DFT results

Al2AsSb in R3m (biaxially strained by +0.8% in the (0001) plane) was studied in HSE06@PBE, where its computed direct band gap equals 0.904 eV. Within PET-OMat-S+D3(BJ) (machine-learned potential), InSb (indium antimonide) in F-43m (with the lattice vectors of GaSb) is found to have a compression modulus of 104 GPa. In the lab, unstrained InSb (zincblende, F-43m) shows a bulk modulus of 47 GPa. GeSi in P3m1 (pressure: 4 GPa) was studied in r2SCAN, where its average volume per atom equals 21 A^3/atom. Within r2SCAN, CHf6N5 in C2/m is found to have an a of 13.99 angstrom, a lattice parameter b of 3.204 angstrom, a cell length c of 6.405 angstrom, a crystal density of 13.70 g/cm³, a ⟨dNN⟩ of 2.241 angstrom and a β (conventional cell) of 103.3 degrees. ScAg2Mg intermetallic in Fm-3m (biaxially strained by -1.2% in the (110) plane) was studied in PBEsol, where its density of states within about 0.2 eV of the Fermi energy equals 0.655 states/eV per atom, its average Fermi velocity equals 5.238 10⁵ m/s, its elastic strain energy equals 2.787 meV atom⁻¹ and its average in-plane stress (σxx + σyy)/2 (tensile > 0) equals -2.020 GPa. Within LDA, the magnesium zinc oxide Mg3Zn5O8 in C2 is found to have a computed direct band gap of 1.603 eV. delafossite copper indium oxide in R-3m (biaxially strained by -2% in the (0001) plane) was studied in PBEsol (remark: without LO-TO splitting), where its highest optical phonon frequency at Γ equals 663 1/cm. Measurements on unstrained CuInO2 (3-layer polytype, R-3m) find a highest zone-centre phonon of 678 cm⁻¹ (powder, Raman). Within rVV10, TlInAsBr in Fmmm (-1% biaxial strain in the (100) plane) is found to have a computed Eg of 0.0 eV.